{"compound": "RbNa3Ag8", "space_group": "R3m", "method": "isotropic Eliashberg theory in r2SCAN", "r2SCAN-based isotropic Migdal–Eliashberg critical temperature corrected for spin-orbit interaction where applicable [K]": 0.0}
{"compound": "shortite Na2Ca2(CO3)3", "system": "start: r²SCAN", "method": "G0W0 from r2SCAN", "smallest direct quasiparticle gap from G0W0 on top of r2SCAN [eV]": 8.23, "Eg,dir − Eg (G0W0 on r2SCAN) [eV]": 0.00, "experiment": "optical gap 6.05 eV (powder, UV cutoff edge in diffuse reflectance)"}
{"compound": "Al4 Mn3 O12 Y1", "space_group": "Im-3, No. 204", "method": "r2SCAN+U", "B0 [GPa]": 229}
{"compound": "Sr5Al5Si", "space_group": "P-6m2", "method": "r2SCAN", "formation enthalpy [eV atom⁻¹]": -0.31}
{"compound": "LuMoC2", "space_group": "Pnma", "method": "r2SCAN, with independent particles", "imaginary part of the film's refractive index at 193 nm": 1.90, "optical constant n of the film at a wavelength of 193 nm": 2.02, "thickness giving an optical density (OD) of 3 at a wavelength of 193 nm [nm]": 56}
{"compound": "Cd1 H1 Pd3", "space_group": "Pm-3m, No. 221", "method": "r2SCAN", "formation enthalpy [eV atom⁻¹]": -0.31}
{"compound": "Er1 Ni2 P2", "space_group": "I4/mmm, No. 139", "method": "r2SCAN+rVV10", "ρ [g cm⁻³]": 8.51, "decomposition energy (negative if stable) [meV per atom]": -12, "total DOS at the Fermi energy [per eV per atom]": 0.28}
{"compound": "calcium ferrite-type NaTi2O4", "method": "r2SCAN", "ρ [g cm⁻³]": 4.16, "decomposition energy (negative if stable) [meV per atom]": -22, "atomisation energy per atom [eV atom⁻¹]": 6.14, "total DOS at the Fermi energy [per eV per atom]": 0.28}
{"compound": "Ga2 Se5", "space_group": "I4/m, No. 87", "method": "HSE06", "theoretical energy band gap [eV]": 2.28}
{"compound": "As1 In1 Se1 Zn1", "space_group": "R3m, No. 160", "method": "HSE06", "Nv*K* for holes (HSE06)": 1.4, "smallest principal hole effective mass (HSE06) [m0]": 0.20, "largest eigenvalue of the HSE06 hole effective mass tensor [m0]": 2.11, "smallest HSE06 direct gap between the top two valence bands near the band edge [eV]": 0.20, "assured HSE06 complexity factor for holes": 1.4, "assured valence-band density of states effective mass at the HSE06 level [m0]": 0.35}
{"compound": "TlAg(SeO4)2", "space_group": "C2/m", "system": "(112) surface", "method": "r2SCAN", "surface energy per unit area [J/m²]": 0.32}
{"compound": "Ta3 Te2", "space_group": "I4/mmm, No. 139", "method": "fully quasi-harmonic phonons in HSE06+D3 (with r2SCAN's k-mesh correction)", "HSE06 fully quasi-harmonic mean linear CTE at 300 K [ppm/K]": 8.4}